[GFN1-xTB (tight binding)] rhombohedral Ga₃AlBP₅ in R3m, no. 160: cell volume per atom = 20.2 Å³ per atom
[DFT (PBEsol)] tetragonal CaBeF₄ in I4₁/a, no. 88, +5.4% shear, axes [110] and [001]: strain energy per atom = 4.295 meV/atom, shearing stress = 2.354 GPa
[r²SCAN+SOC] orthorhombic Li₃AlP₂ in Ibam, no. 72: m_h* (harmonic average over directions) = 0.474 m0
[r²SCAN+rVV10] orthorhombic Sc₂NiSb in Amm2, no. 38: cell volume per atom = 19.9 Å³ per atom
[r2SCAN meta-GGA] orthorhombic Sc₂SiO₅ in Cmc2₁, no. 36: frequency of the lowest Γ-point optical mode (negative values denote imaginary frequencies) = 134.0 cm-1, one-third of the trace of the high-frequency dielectric tensor = 3.679, polarization-averaged long-wavelength refractive index = 1.918; vs experimental value: Sc2SiO5 (monoclinic C2/c): refractive index 1.84 (single crystal, middle principal value)
[vdW-DF3-opt1] hexagonal CaTe in P6₃/mmc, no. 194, uniaxial [1-100] strain of +0.5%: cell volume per atom = 31.7 Å³ per atom; vs experimental value: unstrained CaTe (Fm-3m): volume 31.93 Å³/atom (diffraction)
[DFT (PBEsol)] orthorhombic NiAl in Pmmn, no. 59: cell volume per atom = 12.2 Å³ per atom; vs experimental value: NiAl (Pm-3m): volume 11.96 Å³/atom (diffraction)
[r²SCAN+rVV10] MoCdInF6 in P312 (remark: doubtful: it relaxed to a cell whose proportions differ from the given one's by over 8%): m_h* (harmonic average over directions) = 2.223 m0, largest single-site spin moment (m_max) = 1.984 Bohr magnetons
[r2SCAN meta-GGA] tetragonal ordered InAs₀.₅P₀.₅ in P4/mmm, no. 123: theoretical E_g = 0.00 eV
[PET-MAD-S 1.6 (machine-learned potential)] rhombohedral CsNa₂As in R-3m, no. 166: Voigt–Reuss–Hill shear modulus = 9.46 GPa, E_VRH = 23.12 GPa, elastic modulus C11 = 49.01 GPa, elastic modulus C12 = 8.30 GPa, elastic modulus C13 = 1.15 GPa, elastic modulus C33 = 19.75 GPa
[SevenNet-0 (machine-learned potential)] Hf₂CSe MAX phase: frequency of the lowest Γ-point optical mode (negative values denote imaginary frequencies) = 42.43 cm-1
[r2SCAN meta-GGA] rhombohedral ordered Cd₀.₂₅Zn₀.₇₅Se in R3m, no. 160, P = 3 GPa: theoretical E_g = 1.52 eV; vs experimental value: Cd0.25Zn0.75Se (alloy, F-43m): band gap 2.46 eV (film, 15 K, photoluminescence)
[HSE06 hybrid DFT] rhombohedral ordered LaIn₀.₅Ga₀.₅O₃ in R-3, no. 148: cell volume per atom = 12.9 Å³ per atom
[HSE06 hybrid DFT] rhombohedral ordered Cd₀.₂Zn₀.₈Se₀.₄Te₀.₆ in R3m, no. 160, uniaxial [1-100] strain of +2%: average lateral strain = -0.550 %
[PET-OMat-S (machine-learned potential)] trigonal MgLu₂C₂ in P-3m1, no. 164: elastic modulus C44 = 104.3 GPa, ν (Hill average) = 0.318, longitudinal wave velocity of the polycrystalline aggregate = 4.484 km s⁻¹, speed of sound (shear waves, polycrystal) = 2.317 km s⁻¹, Debye temperature from elastic constants = 310.9 K
[PBEsol+DMFT] tetragonal IrCo₂Al₃ in P4/mmm, no. 123: highest long-lived on-site d-electron moment in the paramagnetic (PM) phase = 0.203 Bohr magnetons, instantaneous d-shell moment (maximum over sites) = 1.334 Bohr magnetons, quasiparticle mass enhancement factor m*/m_b = 1.451
[DFT (PBEsol)] La2Cu4Zn2GaSn in C222: cell volume per atom = 18.5 Å³ per atom
[HSE06 hybrid DFT] Ge3SnC4 in Pm: density of states within about 0.2 eV of the Fermi energy = 0.170 states/eV per atom
[N12] trigonal MgLaPt₂P₂ in P-3m1, no. 164: heat of formation = -1.02 eV/atom
[MS-PBEl] ScRh3B2 in P6/mmm, +3% shear strain between [0001] and [1-100]: density of states within about 0.2 eV of the Fermi energy = 0.404 states/eV per atom, strain energy per atom = 4.214 meV/atom, shearing stress = 3.579 GPa
[DFT (PBEsol)] monoclinic MgGeP₂O₈ in C2/m, no. 12, uniaxial [001] strain of -2%: frequency of the lowest Γ-point optical mode (negative values denote imaginary frequencies) = 163.3 cm-1, one-third of the trace of the high-frequency dielectric tensor = 3.144, polarization-averaged long-wavelength refractive index = 1.773
[SG4] trigonal KIrTe₂ in P-3m1, no. 164: frequency of the lowest Γ-point optical mode (negative values denote imaginary frequencies) = 89.30 cm-1
[AM05] tetragonal Rb₂BaPtO₄ in I-4m2, no. 119: heat of formation = -1.47 eV/atom
[GFN1-xTB (tight binding)] NaAg4Br5 in I4/mmm, +1.6% biaxial strain in the (001) plane, other dimensions held: strain energy per atom = 3.985 meV/atom, direction-averaged in-plane stress σ_ip (positive for tension) = 1.522 GPa
[DFT (PBEsol)] rhombohedral Cd₂InSbO₆ in R3, no. 146: cell volume per atom = 12.5 Å³ per atom
[HSE06 hybrid DFT] monoclinic ordered Al₀.₄Sc₀.₆N in C2/m, no. 12: heat of formation = -1.69 eV/atom
[HSE06 hybrid DFT] tetragonal IrRh in P4/mmm, no. 123 (remark: doubtful: it includes the strain energy of another functional's geometry): heat of formation = 0.01 eV/atom
[DFT (PBEsol)] monoclinic Bi₃SbO₂S₄ in Cm, no. 8: electron effective mass m* = 0.41 m0
[SevenNet-0+D3(BJ) (machine-learned potential)] monoclinic Ba₅N₂S₂ in C2/m, no. 12: Debye temperature from elastic constants = 183.2 K
[HSE06 hybrid DFT] orthorhombic Pb₂CdSSe₂ in Imm2, no. 44: theoretical E_g = 0.92 eV
[MACE-MPA-0 (machine-learned potential)] HfRuIrAl in F-43m, -1% uniaxial strain along [111]: cell volume per atom = 15.4 Å³ per atom
[r²SCAN+D3(BJ)] monoclinic ordered GaTe₀.₂₅Se₀.₂₅S₀.₅ in Cm, no. 8, (100) biaxial strain, ε = +2%: unit cell dimension a = 16.24 angstrom, lattice constant b = 3.843 angstrom, cell length c = 6.607 angstrom, density = 4.450 g/cm³, ⟨d_NN⟩ = 2.415 angstrom, distance from tellurium to the closest atom in its first coordination shell = 2.623 angstrom